Computed values

Calculations on Sc3C2I in P-3m1 (on the lattice of Y3C2I) with PBE yield a hole effective mass (harmonic mean over directions) of 0.391 m_e.
With PET-MAD-S 1.6 (machine-learned potential), we obtain for monoclinic CO2 in C2, monoclinic a cell volume per atom of 9 Å^3/atom. Experimentally, CO2 (Pa-3) has a volume of 14.82 Å³/atom (150 K, diffraction).
Calculations on monoclinic In4GeO8 in C2/m, monoclinic with r2SCAN (remark: doubtful: it includes the strain energy of another functional's geometry) yield a heat of formation of -1.7 eV per atom.
With PBE, we obtain for hexagonal TaAs in P-62m, hexagonal a cell volume per atom of 20 Å^3/atom.
With r2SCAN+D3(BJ), we obtain for monoclinic Hf3ZrS5Se3 in Cm, monoclinic a shortest Zr nearest-neighbour distance of 2.555 Å and a largest Zr–ligand distance in the first coordination shell of 2.686 Å.
With rigid-ion Morse (force field), we obtain for monoclinic SnGeSi2O8 in C2, monoclinic (-2% [100] uniaxial strain) an E_strain of 0.549 meV atom⁻¹ and a uniaxial stress (+ tensile, − compressive) of -0.411 GPa.
Calculations on monoclinic TiVWGe6 in P2, monoclinic (-2.4% [010] uniaxial strain) with PBE yield a cell volume per atom of 15 Å^3/atom.
With r2SCAN, we obtain for perovskite-type YRh3B (ε_biax = +1.5% in the (110) plane) a computed band gap Eg of 0.0 eV. Experimentally, unstrained YRh3B (Pm-3m) has a band gap of 0 eV (a metal, no gap).
Calculations on cubic SrPbDySbO6 in F-43m, cubic with SevenNet-0 (machine-learned potential) yield a heat of formation of -2.3 eV per atom.
Calculations on B1 NbC with PBEsol yield an electronic DOS in a window of about ±0.2 eV centered on the Fermi energy of 0.359 states/eV per atom and a Fermi-surface average of vF of 8.240 10⁵ m/s.
Calculations on GaInO3 in R32 with PBEsol yield a CBM effective mass of 0.18 m_e.
Calculations on hexagonal Ge in P6_3/mmc, hexagonal with PBEsol yield an electronic DOS in a window of about ±0.2 eV centered on the Fermi energy of 0.447 states/eV per atom.
Calculations on SrSc2ZrO6 in R32 with PBE yield a CBM effective mass of 0.70 m_e.
Calculations on trigonal Mo4S3Se3Te2 in P3m1, trigonal with PET-OMat-S+D3(BJ) (machine-learned potential) yield a Hill shear modulus of 33.43 GPa, an E_Hill of 83.42 GPa, a single-crystal elastic constant C11 of 176.2 GPa, a single-crystal elastic constant C12 of 52.09 GPa, a single-crystal elastic constant C13 of 16.62 GPa and a single-crystal elastic constant C33 of 57.78 GPa.
With PBEsol+D3(BJ), we obtain for orthorhombic ZrO2 in Pca2_1, orthorhombic (ε_biax = +1% in the (100) plane) a relative permittivity εr (electronic contribution, averaged over directions) of 5.539 and a polarization-averaged long-wavelength refractive index of 2.354. Experimentally, unstrained ZrO2 (phase not stated) has an electronic permittivity of 4.8 (refractive index squared) and a refractive index of 2.13.
With SevenNet-0 (machine-learned potential), we obtain for monoclinic Ta3Mo2VC6 in Pm, monoclinic (ε_biax = -1.5% in the (100) plane) an E_strain of 4.388 meV atom⁻¹ and a mean biaxial stress (tension positive) of -4.355 GPa.
Calculations on half-Heusler MgAuSn (+1.2% [110] uniaxial strain) with PBE+D3+SOC yield an electronic DOS in a window of about ±0.2 eV centered on the Fermi energy of 0.337 states/eV per atom and a Fermi-surface average of vF of 9.360 10⁵ m/s.
Calculations on InAlPSb in Pmm2 (+1.5% shear strain between [010] and [100]) with PBE (remark: without LO-TO splitting) yield a highest Γ-point phonon frequency of 350 cm-1.
Calculations on a two-dimensional (2D) nanosheet of BaPbSn2F8 (isotropic in-plane strain of +3%) with HSE06 yield an ionisation energy of 6.8 eV.
Calculations on P-AuBr with PBE+D3 yield a hole effective mass (harmonic mean over directions) of 0.745 m_e.
Calculations on monoclinic InAl2AsP2 in Cm, monoclinic with PBEsol (remark: without LO-TO splitting) yield a highest Γ-point phonon frequency of 435 cm-1.
Calculations on tetragonal Fe2Co3Ga in P4/mmm, tetragonal (ε_biax = +3% in the (100) plane) with PBEsol yield a c of 8.629 Å, a crystal density of 8.669 g cm⁻³, an average nearest-neighbor distance of 2.443 Å, a shortest Ga nearest-neighbour distance of 2.505 Å, a largest Ga–ligand distance in the first coordination shell of 2.505 Å and a strain perpendicular to the (100) plane of -3.308 %.
With PW91, we obtain for orthorhombic WMo in Cmmm, orthorhombic (ε_biax = -0.75% in the (010) plane) a cell volume per atom of 16 Å^3/atom.
Calculations on monoclinic ZrS2 in P2_1/c, monoclinic (ε_biax = -1.2% in the (001) plane) with GFN1-xTB (tight binding) yield a hole effective mass (harmonic mean over directions) of 0.718 m_e, an E_strain of 1.992 meV atom⁻¹ and a mean biaxial stress (tension positive) of -1.266 GPa.
With PBEsol, we obtain for cubic Ba2BiTaO6 in Fm-3m (+3% uniaxial strain along [111], other dimensions held) a CBM effective mass of 0.61 m_e.
Calculations on MgGePAs in R3m with PET-OMAD-S (machine-learned potential) (remark: without LO-TO splitting) yield a highest Γ-point phonon frequency of 337 cm-1.
Calculations on L10 NiMn in P4/mmm, tetragonal with PBE yield an electronic DOS in a window of about ±0.2 eV centered on the Fermi energy of 0.716 states/eV per atom, a Fermi-surface average of vF of 3.379 10⁵ m/s, a spin polarization near the Fermi level of -61.25 % and a largest on-site spin moment of 3.535 μB.
Calculations on t-HfO2 (ε_biax = -1.5% in the (001) plane) with PBE yield a cell volume per atom of 11 Å^3/atom. In experiments on unstrained HfO2 (P21/c), the volume is 11.53 Å³/atom (diffraction).
With GFN1-xTB (tight binding), we obtain for rhombohedral Si7C6Ge in R3m, rhombohedral a cell volume per atom of 13 Å^3/atom.
Calculations on rhombohedral Al7PAs6 in R3m, rhombohedral with PBE0+D3(BJ) yield a computed lowest direct bandgap of 3.365 eV.
With PET-OMat-S (machine-learned potential), we obtain for orthorhombic Ti3CN2 in Fmmm, orthorhombic a cell volume per atom of 10 Å^3/atom.
Calculations on monoclinic HfV2TiSi8 in Cm, monoclinic (ε_biax = -0.5% in the (001) plane) with LDA yield a computed band gap Eg of 0.0 eV.